First-principles data

DFT-PBEsol run on GaAlAsSb (R3m) finished: cell volume per atom = 25.7 Å^3/atom
rev-vdW-DF2 run on WMoSe2Te2 (#156) finished: cell volume per atom = 22.8 Å^3/atom
DFT-PBE run on AgPt (Pmmn), 2 + 2 superlattice finished: cell volume per atom = 16.6 Å^3/atom
WC run on Cu6GaSn (#164), superlattice with a 2 + 2 repeat finished: cell volume per atom = 13.0 Å^3/atom
revPBE run on Hg2PbGeO6 (#155), superlattice with a 2 + 2 repeat finished: cell volume per atom = 13.3 Å^3/atom
DFT-PBEsol run on TiSnSe4 (I-4), 1 + 1 superlattice finished: cell volume per atom = 28.1 Å^3/atom
PET-OMAD-S (machine-learned potential) run on AgCu2Sn (#156) finished: cell volume per atom = 16.3 Å^3/atom
PET-OMat-S (machine-learned potential) run on orthorhombic PdSi finished: cell volume per atom = 15.1 Å^3/atom; vs expt.: volume = 14.51 Å³/atom (diffraction)
DFT-PBEsol run on TaVNb2C2N2 (#6), superlattice with a 2 + 2 repeat finished: cell volume per atom = 10.4 Å^3/atom
DFT-PBE run on SnSi2 (#74) finished: cell volume per atom = 24.8 Å^3/atom
DFT (LDA) run on RbAgY2F8 (P2/m), 1 + 1 superlattice finished: cell volume per atom = 14.7 Å^3/atom
MS2 run on bcc Fe finished: cell volume per atom = 11.0 Å^3/atom; vs expt.: volume = 11.78 Å³/atom (298 K, diffraction)
DFT-PBE run on MnCoAs (#216) finished: cell volume per atom = 14.2 Å^3/atom
DFT-PBEsol run on In4AsPSb2 (#6), superlattice with a 1 + 1 repeat finished: cell volume per atom = 30.6 Å^3/atom
PET-OMAD-S (machine-learned potential) run on TiPtSiGe (#4), superlattice with a 2 + 2 repeat finished: cell volume per atom = 15.7 Å^3/atom
AM05 run on ZrTaN2 (#12) finished: cell volume per atom = 11.1 Å^3/atom